* KAg2PS4 (space group I-42m): HSE calculated band gap 2.39 eV [measured: band gap = 2.92 eV (powder, optical absorption edge)]
* tetragonal Ba5Zn2Th2O11 (space group I4/mmm, #139): HSE calculated band gap 3.31 eV
* orthorhombic CsAgBi2S4 (space group Cmc21, #36): HSE calculated band gap 1.54 eV
* thortveitite (scandium disilicate) (space group C2/m, #12): HSE calculated band gap 6.39 eV